Computed values

When rhombohedral YSc2In2N5 (R-3m, no. 166) is calculated with PBEsol, the mean atomic volume is 12.3 Å3/atom.
We ran PBEsol on rhombohedral WNb2Mo3Co7 (R3m, no. 160) (biaxially strained by +1.5% in the (11-20) plane, cell otherwise fixed) and found that its net spin moment is 0.16 μB per atom.
When monoclinic WMoTe4 (P21/m, no. 11) (applied [100]–[010] shear of +3%) is calculated with PBE+D3(BJ), the DOS within ~0.4 eV of E_F is 0.334 states/eV per atom, the strain energy E_s is 3.664 meV/atom and the τ is 1.603 GPa.
When trigonal InGaAlAs3 (P3m1, no. 156) is calculated with PBEsol (remark: doubtful: the gap is so narrow that the bands may be crossed or inverted), the calculated minimum direct band gap is 0.020 eV.
We ran HSE06@PBE on rhombohedral NaInS2 (R-3m, no. 166) ((0001) in-plane biaxial strain of +2%) and found that its calculated minimum direct band gap is 2.974 eV.
We ran PBEsol on Ba2BiNbO6 (Amm2) (remark: doubtful) and found that its orientationally averaged effective hole mass (harmonic average) is 0.350 mₑ.
We ran SevenNet-l3i5 (machine-learned potential) on monoclinic Hf2ZrSnO8 (Pm, no. 6) and found that its isotropic shear modulus μ (Hill approximation) is 59.12 GPa, its E_VRH is 155.5 GPa, its Poisson's ratio (Voigt–Reuss–Hill average) is 0.315, its polycrystalline P-wave velocity is 5.240 km/s, its transverse elastic wave velocity in the polycrystal is 2.721 km/s and its θ_D from the mean sound velocity is 395.5 K.
We ran r2SCAN on anatase titanium(IV) oxide (I41/amd, no. 141) and found that its orientationally averaged effective hole mass (harmonic average) is 1.461 mₑ. Experiment gives it a hole mass of 0.8 m_e (anatase, 298 K).
When trigonal PbHgTe2 (P3m1, no. 156) is calculated with r2SCAN+rVV10, the heat of formation is -0.16 eV/atom.
We ran PBE on trigonal ZrNb2V3N6 (P3m1, no. 156) (+1% strain applied along the [0001] axis) and found that its mean atomic volume is 10.0 Å3/atom.
When Sb2AlAs3 (P3m1) is calculated with PBE+D3(BJ) (remark: doubtful: it relaxed to a cell whose proportions differ from the given one's by over 8%), the mean atomic volume is 29.2 Å3/atom.
We ran PET-OMAD-S (machine-learned potential) on rhombohedral InBPSb (R3m, no. 160) and found that its frequency of the lowest Γ-point optical mode (negative values denote imaginary frequencies) is 75.45 cm-1.
When cubic aluminium trifluoride is calculated with PW91, the electron effective mass m* is 0.56 mₑ.
When orthorhombic TaSbO5 (Cmcm, no. 63) is calculated with PBE0@PBE, the calculated energy gap is 4.58 eV.
When tetragonal LiFeP (P4/nmm, no. 129) (+3% strain along [001], no Poisson relaxation) is calculated with PET-MAD-S 1.6 (machine-learned potential), the strain energy E_s is 3.934 meV/atom and the longitudinal stress in uniaxial tension (+) or compression (−) is 2.611 GPa.
We ran r2SCAN on CoF3 (R-3c) (remark: doubtful: it includes the strain energy of another functional's geometry) and found that its heat of formation is -2.07 eV/atom. Experimentally, it has a formation enthalpy of -790 kJ/mol (298 K).
When rhombohedral Tl4AsF (R-3m, no. 166) is calculated with SevenNet-0 (machine-learned potential), the heat of formation is -0.51 eV/atom.
We ran MACE-MPA-0 (machine-learned potential) on wurtzite InN (P63mc) (-2.25% biaxial strain in the (11-20) plane, other dimensions held) (remark: without LO-TO splitting) and found that its ω_max(Γ) is 578 cm-1. When InN (F-43m) is measured, the highest zone-centre phonon is 457 cm⁻¹ (film, Raman scattering).
We ran PBEsol on cubic Ba4Te3Se (Pm-3m, no. 221) and found that its heat of formation is -1.82 eV/atom.
We ran PBEsol on CrMn3Ge4 (R3) (-1.2% uniaxial strain along [0001]) and found that its DOS within ~0.2 eV of E_F is 0.765 states/eV per atom, its electron spin polarization in an energy window around E_F is 21.19 % and its largest local spin magnetic moment μ_spin is 2.028 μ_B.
We ran r2SCAN on trigonal LiAg2 (P-3m1, no. 164) and found that its mean atomic volume is 16.5 Å3/atom.
We ran PBE on tetragonal Ti2CoCu (P4mm, no. 99) and found that its net spin moment is 0.19 μB per atom.
We ran EAM (force field) on hexagonal Cu5Pt3 (P-6m2, no. 187) and found that its c44 is 31.32 GPa, its Poisson's ratio (Voigt–Reuss–Hill average) is 0.411, its polycrystalline P-wave velocity is 3.865 km/s, its transverse elastic wave velocity in the polycrystal is 1.505 km/s and its θ_D from the mean sound velocity is 216.7 K.
We ran LDA on hexagonal WNbS4 (P-6m2, no. 187) and found that its heat of formation is -1.18 eV/atom.